Formula & Space group & Case & Functional & Remark & Result & observed \\
\hline
Mo2WPd3AlGe2 & Pm & - & SevenNet-0 (machine-learned potential) & - & softest optical mode frequency at q = 0 (negative if unstable) 38.19 cm⁻¹ & - \\
TlSeO2F & P21/m & - & PBEsol0 & - & calculated lowest direct band-gap energy E$_{dir}$ 4.735 eV & - \\
Co$_3$MoB$_2$ & #191 & constrained to the NbCo$_3$B$_2$ lattice & r2SCAN & doubtful & near-Fermi-level density of states (DOS, window half-width ≈ 0.2 eV) 0.657 states/eV per atom & - \\
ZnCo$_2$Y & #51 & - & r2SCAN & - & atomic volume 16.4 Å³/atom & - \\
PdTeBr & #12 & - & rev-vdW-DF2 & - & ΔH$_f$ -0.44 eV atom⁻¹ & - \\
V$_2$La$_2$C$_3$ & #12 & constrained to the La$_2$Cr$_2$C$_3$ lattice & GAM & - & near-Fermi-level density of states (DOS, window half-width ≈ 0.2 eV) 0.566 states/eV per atom & - \\
C$_5$H$_5$Br$_5$ & #14 & pressurized to 8 GPa & r2SCAN+D3(BJ) & - & atomic volume 12.5 Å³/atom & C5H5Br5 (P21/c) at ambient pressure: volume = 16.50 Å³/atom (150 K, diffraction) \\
In$_2$Ni$_3$AgZr$_2$ & #115 & uniaxial [001] strain of +3% & HSE06 & - & near-Fermi-level density of states (DOS, window half-width ≈ 0.2 eV) 0.473 states/eV per atom; strain energy E$_s$ 3.507 meV atom⁻¹; σ$_{uniaxial}$ (tensile > 0) 2.103 GPa & - \\
MgIn2HfO6 & R-3 & -0.5% uniaxial strain along [1-100] & HSE06 & - & calculated lowest direct band-gap energy E$_{dir}$ 4.328 eV; harmonic mean of the directional hole effective masses 1.579 m_0; strain energy E$_s$ 0.250 meV atom⁻¹; σ$_{uniaxial}$ (tensile > 0) -1.075 GPa & - \\
LiNbCl6 & R-3 & - & vdW-DF-cx & - & CBM effective mass 1.47 m_0 & - \\
wurtzite HgSe & P63mc & - & PET-OMat-S (machine-learned potential) & - & c$_{44}$ 12.21 GPa; isotropic Poisson ratio (VRH) 0.339; longitudinal sound velocity v$_l$ (polycrystalline) 2.769 km s⁻¹; polycrystalline transverse sound velocity 1.367 km s⁻¹; Debye temperature from elastic constants 145.7 K & HgSe (F-43m): Poisson's ratio = 0.361 (isotropic average of measured elastic constants), Debye temperature = 151 K (from elastic constants, 10 MHz pulse-echo elastic constants) \\
CuGeF$_6$ & #148 & constrained to the CuSiF$_6$ lattice & PBEsol & - & calculated E$_g$ 0.00 eV & - \\
Zr2S & P63/mmc & at 10 GPa & GFN1-xTB (tight binding) & - & atomic volume 21.0 Å³/atom & - \\
MgLi$_2$Br$_4$ & #65 & - & LDA & - & harmonic mean of the directional hole effective masses 0.765 m_0 & - \\
Co6PtGe4 & P3m1 & - & TASK & - & calculated E$_g$ 0.00 eV & - \\
SnIn$_2$CdAs$_3$P & #1 & - & SOGGA11 & doubtful: it includes the strain energy of another functional's geometry & E − E(Cm order, 67% unlike pairs) 8.670 meV atom⁻¹ & - \\
GaPd$_6$Zr & #38 & biaxial ε$_∥$ = +1%, (001) plane & HISS & - & near-Fermi-level density of states (DOS, window half-width ≈ 0.4 eV) 0.186 states/eV per atom & - \\
RuGa2 & Fddd & - & SevenNet-l3i5 (machine-learned potential) & - & atomic volume 14.5 Å³/atom & - \\
Cu$_2$Ge & #129 & - & PBEsol & - & atomic volume 13.3 Å³/atom & - \\
TaCu$_2$LiSeS$_3$ & #44 & - & sX-LDA & doubtful: it includes the strain energy of another functional's geometry & relative energy E$_{rel}$ (reference: Cm ordering) 1.331 meV atom⁻¹ & - \\
antiperovskite InSc$_3$N & - & biaxial ε$_∥$ = +2.4%, (111) plane & r2SCAN & doubtful & strain energy E$_s$ 15.49 meV atom⁻¹ & - \\
TaNbW2 & Pmmm & +3% biaxial strain in the (001) plane & vdW-DF-cx & - & near-Fermi-level density of states (DOS, window half-width ≈ 0.2 eV) 0.675 states/eV per atom; average Fermi velocity 6.747 10⁵ m/s; strain energy E$_s$ 27.68 meV atom⁻¹; average of the two in-plane principal stresses (tension taken as positive) 9.044 GPa & - \\
Ga$_2$In$_3$P$_2$As$_3$ & #44 & biaxial ε$_∥$ = -3.6%, (010) plane & r2SCAN & - & atomic volume 23.9 Å³/atom & - \\
Cu2ZnGeTe4 & Fmm2 & - & HSE06 & - & calculated E$_g$ 0.40 eV & - \\
NpS & Fm-3m & +1.6% biaxial strain in the (001) plane & HSE12s & doubtful: the cells may be in different spin or electronic states, so their differences needn't come from the stated change & magnetic moment 2.14 μ_B/atom & - \\
AgCu3In3 & I4mm & - & MS-PBEl & - & calculated E$_g$ 0.00 eV & - \\
AlBSb$_2$ & #160 & biaxial ε$_∥$ = +2.25%, (10-10) plane & r2SCAN & - & near-Fermi-level density of states (DOS, window half-width ≈ 0.2 eV) 0.023 states/eV per atom; average of the two in-plane principal stresses (tension taken as positive) 3.358 GPa & - \\
Bi$_2$LaLi$_2$Na & #164 & - & PET-OMAD-S (machine-learned potential) & - & bulk modulus K 32 GPa & - \\
CH$_6$F$_6$N$_3$As & #166 & pressurized to 1.5 GPa & r2SCAN+D3(BJ) & doubtful: two programs disagree under rVV10 & ⟨d$_{NN}$⟩ 1.326 Å; smallest first-neighbour distance of fluorine 1.737 Å; maximum distance from F to its first-shell neighbors 1.739 Å & - \\
SnClI & #62 & - & LDA (VWN) & doubtful & harmonic mean of the directional hole effective masses 0.619 m_0 & - \\
argon & #225 & pressurized to 4 GPa & rVV10 & - & CBM effective mass 0.47 m_0 & Ar (solid, Fm-3m) at ambient pressure: electron mass = 0.45 m_e (from Wannier series of CH3I impurity, impurity exciton spectra) \\
Sr2PtCoSi2 & P-4m2 & - & optB88-vdW & doubtful: it relaxed to a cell whose proportions differ from the given one's by over 8% & softest optical mode frequency at q = 0 (negative if unstable) 100.2 cm⁻¹ & - \\